First-principles data

InNbS3, sheet
functional: GGA-PBE
remark: doubtful
vacuum work function: 4.25 eV

Cd2 Hg1 Te3 (I-4m2, no. 119)
functional: SevenNet-0 (machine-learned potential)
lowest optical phonon frequency at Γ (imaginary shown as negative): 25.15 cm^-1

C3 N1 Zr4 (R-3m, no. 166), -1.5% biaxial strain parallel to (0001)
functional: GGA-PBEsol
calculated band-gap energy: 0.00 eV

TaW2MoS8 (Pmm2), -3% uniaxial strain along [100]
functional: DFT-LDA
calculated band-gap energy: 0.00 eV

S2 W1, 2D sheet, +2% in-plane uniaxial strain perpendicular to the shortest lattice vector
functional: Stillinger-Weber (force field)
remark: without LO-TO splitting
ω_max(Γ): 486 cm^-1

3R-MoS₂ (R3m, no. 160), pressure: 2 GPa
functional: GW (G₀W₀@PBEsol)
calculated E_g^dir: 2.312 eV

Pd1 Pt1 Si2 (Pmn2₁, no. 31)
functional: WC
D(E) averaged from about 0.2 eV below to about 0.2 eV above E_F: 0.266 states/eV per atom

AgAsNF (R3m)
functional: GW (G₀W₀@PBE)
calculated E_g^dir: 1.991 eV

Al1 In3 O6 (Cm, no. 8), using the Ga₃AlO₆ cell parameters
functional: GGA-PBE
direction-averaged hole mass m_h (harmonic mean): 1.532 m0

Ba1 K1 Nb1 O6 Zr1 (F-43m, no. 216), -0.8% biaxial strain parallel to (001)
functional: SCAN
electron effective mass m*: 0.51 m0

CaSnF6 (R-3)
functional: GGA-PBE
calculated band-gap energy: 5.38 eV

Bi1 Br6 Li1 (R-3, no. 148)
functional: PET-MAD-S 1.6 (machine-learned potential)
remark: without LO-TO splitting
ω_max(Γ): 208 cm^-1

Hg1 I1 (P6₃mc, no. 186)
functional: rev-vdW-DF2
V/N: 39.2 A^3/atom
experimental value: Hg1 I1 (I4/mmm): volume 35.39 Å³/atom (diffraction)

Mg3 O4 Zn1 (Pm-3m, no. 221)
functional: SevenNet-l3i5 (machine-learned potential)
polycrystalline shear modulus in the Voigt-Reuss-Hill approximation: 91.77 GPa
Young's modulus (Voigt–Reuss–Hill average): 229.6 GPa
relative energy vs. the R-3m polymorph: -3.95 meV atom⁻¹
Poisson's ratio (Hill): 0.251
polycrystalline longitudinal elastic wave velocity v_l: 8.023 km s⁻¹
polycrystalline shear wave velocity: 4.626 km s⁻¹

Al2 N5 Sc2 Y1 (R-3m, no. 166)
functional: DFT-LDA
calculated band-gap energy: 0.32 eV

Ba1 C1 Cl1 N1 O1 (P2₁/m, no. 11)
functional: GGA-PBE
ρ: 3.571 g/cm^3
average nearest-neighbour interatomic distance: 1.923 angstrom
a-axis lattice constant: 5.581 angstrom
lattice parameter b: 4.518 angstrom
lattice parameter c: 8.065 angstrom
conventional unit-cell parameter β: 100.8 °

rutile MgF₂ (P4₂/mnm, no. 136)
functional: PET-MAD-S 1.6 (machine-learned potential)
V/N: 10.8 A^3/atom
experimental value: volume 10.87 Å³/atom (diffraction)

N5 Ti1 Zr4 (R-3m, no. 166), +0.5% biaxial strain parallel to (0001)
functional: PET-OMat-S (machine-learned potential)
V/N: 11.7 A^3/atom

CuCd4As3 (P-6m2), at 6 GPa
functional: GGA-PBEsol
D(E) averaged from about 0.2 eV below to about 0.2 eV above E_F: 0.342 states/eV per atom

Ga2Al3PAs4 (I-4m2)
functional: GFN1-xTB (tight binding)
V/N: 22.4 A^3/atom

Ag6 Au1 Pd1 (P4/mmm, no. 123), -0.8% biaxial strain parallel to (001)
functional: EAM (force field)
strain energy: 0.648 meV atom⁻¹
average in-plane stress (tensile positive): -0.802 GPa

Fe3 O6 S1 (R3, no. 146), pressure: 5 GPa
functional: HSEsol
highest spin magnetic moment among all atomic sites: 4.038 μB

Se1 Zn1 (P4/nmm, no. 129), -1.5% biaxial strain parallel to (001)
functional: r2SCAN+D3(BJ)
lowest optical phonon frequency at Γ (imaginary shown as negative): 88.08 cm^-1

half-Heusler ZrCoSb (F-43m), on the lattice of ZrCoBi
functional: GGA-PBE
direction-averaged hole mass m_h (harmonic mean): 1.307 m0
highest spin magnetic moment among all atomic sites: 0.000 μB